Nb$_{11}$ReSi$_{24}$ in C222, no. 21 by r2SCAN meta-GGA -> shear modulus 153 GPa, Young's modulus 361 GPa
Be3TeSe2 in Cc by HSE06 hybrid DFT -> complexity factor of the holes in HSE06 1.1, hole mass in HSE06, in the lightest direction 0.27 mₑ, hole mass in HSE06, in the heaviest direction 0.90 mₑ, least vertical distance from the holes' band to the next, near its edge, in HSE06 0.07 eV, assured complexity factor of the holes in HSE06 1.1, assured density-of-states mass of the holes in HSE06 0.53 mₑ
titanium diboride (TiB$_2$) in P$\bar{3}$m1, no. 164 by r2SCAN meta-GGA -> volume 9.3 Å³/atom; vs experiment: TiB2 (P6/mmm): volume 8.59 Å³/atom (diffraction)
Co3RuPd2 in P4mm by r2SCAN meta-GGA -> largest atomic moment 2.13 μB, magnetisation 1.23 T, size of the spin polarisation at Fermi level 33 %, lead of parallel spins over the best other order 6 meV per magnetic atom
dysprosium oxysulfide (Dy$_2$O$_2$S) in P$\bar{3}$m1, no. 164 by r2SCAN meta-GGA -> electronic permittivity by r2SCAN 4.78
Au$_2$Ta in I4/mmm, no. 139, compare: mixture by RPBE -> volume in RPBE 18.18 Å³ per atom, formation energy in RPBE -0.072 eV per atom
Ca$_2$MgPd$_{13}$Si$_2$ in P4mm, no. 99, (115) face by r2SCAN meta-GGA -> surface energy 1.36 J/m2
Hf2C in P42/mnm by r2SCAN meta-GGA -> volume 16.3 Å³/atom
AlLa$_2$O$_6$Rh in P2$_1$/c, no. 14, (21$\bar{1}$) face by r2SCAN meta-GGA -> surface energy 1.43 J/m2
LuAgSi2O6 in C2/c, neutral O vacancy by HSE06 hybrid DFT -> change of the net moment by a vacancy 0.00 μB
Zn2ZrTiN4 in P1 by the study of doping limits (r²SCAN, against HSE06's band edges) -> p-type doping limit above the valence-band top 1.16 eV, n-type doping limit below the conduction-band bottom 0.88 eV, lower doping limit 0.88 eV
AlGa$_2$P$_3$ in P3m1, no. 156 by r2SCAN meta-GGA -> energy of formation -0.60 eV/atom
CoRb$_2$Se$_2$ in Ibam, no. 72, (110) face by r²SCAN+rVV10 -> surface energy 0.30 J/m2
FeO$_{24}$Ti$_{11}$ in Immm, no. 71 by r²SCAN+U -> calculated band gap 0.57 eV
S$_3$ScSi in R$\bar{3}$, no. 148 by HSE06 hybrid DFT -> calculated least direct gap 2.16 eV
HgRh2Se4 in Fd-3m by HSE06 hybrid DFT -> calculated band gap 0.97 eV